DFT results

Q: What does rev-vdW-DF2 give for tungsten sulfoselenide (WSeS) (C2/m)?
A: The average volume per atom is 19.4 Å^3/atom.

Q: What does PBEsol give for Cu3Au-type Ir$_{3}$V?
A: The average volume per atom is 13.7 Å^3/atom.
In the lab, it shows a volume of 13.83 Å³/atom (diffraction).